Crystal; Space group; System; Theory; Result; experiment
Al5SiTe4; I4/m; -; r2SCAN; mean atomic volume 23.4 Å3/atom; -
Nb4VCo5; P4/mmm; -; r2SCAN; N(E) within ~0.2 eV of EF 1.008 states/eV per atom; -
α-MnO4S; -; -1.2% biaxial strain in the (001) plane; r2SCAN; "cell parameter a 5.222 Å; cell length b 7.963 Å; cell parameter along the c axis 6.882 Å; crystallographic density Dx 3.505 g/cm³; nearest-neighbor distance averaged over all atoms 1.579 Å; minimum first-shell coordination distance d_min of O 1.461 Å"; "MnO4S (Cmcm): a = 5.267, b = 8.046, c = 6.848 Å (diffraction, on the paper's own axes); unstrained MnO4S (α, Cmcm): density 3.46 g/cm³ (X-ray density, from lattice constants)"
monoclinic As3CuO8; C2/m; -; HSE06; calculated minimum direct band gap 0.949 eV; -
tetragonal Cd2GaLiS4; I-42m; -; HSE06; calculated bandgap energy 3.08 eV; -
tetragonal Au2MgY; P4/mmm; -; HSE06; formation energy per atom -0.73 eV per atom; -
rhombohedral As3Ga5NSb; R3m; -; PBEsol; formation energy per atom -0.10 eV per atom; -
rhombohedral Br6CsOs; R-3m; -; vdW-DF2; magnetization M 0.38 μB/atom; -